Computed values

formula  space group  case  functional  remark  result  measured
VSe₂  -  two-dimensional crystal  DFT-PBE  -  electron affinity 5.32 eV  -
w-BN  P63mc  -0.75% biaxial strain in the (0001) plane  DFT-PBE  without LO-TO splitting  top optical phonon 1120 cm-1  unstrained BN (hexagonal, P63/mmc): highest zone-centre phonon 1370 cm⁻¹ (Lorentz oscillator parameters from literature infrared data)
Mg5CuO6  C2/m  -  DFT-PBE  -  density 4.036 g/cm³; mean distance to the nearest neighbour 2.067 Å; lattice constant a 15.49 Å; lattice constant b 3.035 Å; lattice constant c 5.167 Å; β of the conventional cell 107.8 °  -
K3NiCrO4  Cmcm  -  PBE+U  -  lattice constant a 6.230 Å; lattice constant b 9.242 Å; lattice constant c 10.87 Å  -
monoclinic TiIr₃O₈  P2/m  uniaxially strained by +1% along [001]  SevenNet-0 (machine-learned potential)  -  volume 11.0 Å³/atom  -
cubic BaTiO₃  Pm3̄m  -  AM05  -  volume 12.6 Å³/atom  volume 13.61 Å³/atom (diffraction)
monoclinic Mo₂O₃S₃  C2/m  -  DFT-PBE  doubtful: it includes the strain energy of another functional's geometry  energy of formation -0.92 eV/atom  -
rhombohedral Ta₃W₂C₅  R3̄m  applied [11̄00]–[112̄0] shear of +5.4%  DFT-PBEsol  -  density of states within about 0.2 eV of the Fermi level 0.339 states/eV per atom; energy relative to the unstrained cell 21.49 meV/atom; shear stress 11.65 GPa  -
trigonal SnSeTe  P3m1  biaxial ε_∥ = +2%, (0001) plane  PBE+D3(BJ)  -  lattice constant a 4.202 Å; lattice constant c 5.353 Å; density 6.599 g/cm³; mean distance to the nearest neighbour 2.915 Å; shortest distance from Te to its first shell of neighbours 2.987 Å; longest distance from Te to its first shell of neighbours 3.183 Å  -
InSe  -  sheet, +0.5% biaxial strain in its plane  DFT-HSE06  -  calculated smallest direct gap 2.187 eV  -
In₃Al₂GaSe₆  -  two-dimensional crystal, biaxially strained in plane by +0.75%  PET-MAD-S 1.6+D3(BJ) (machine-learned potential)  -  energy relative to the unstrained cell 0.964 meV/atom; mean in-plane stress, positive in tension 0.622 N/m  -
B2 MnV  -  -  DFT (LDA)  -  volume 11.1 Å³/atom  volume 12.19 Å³/atom (diffraction)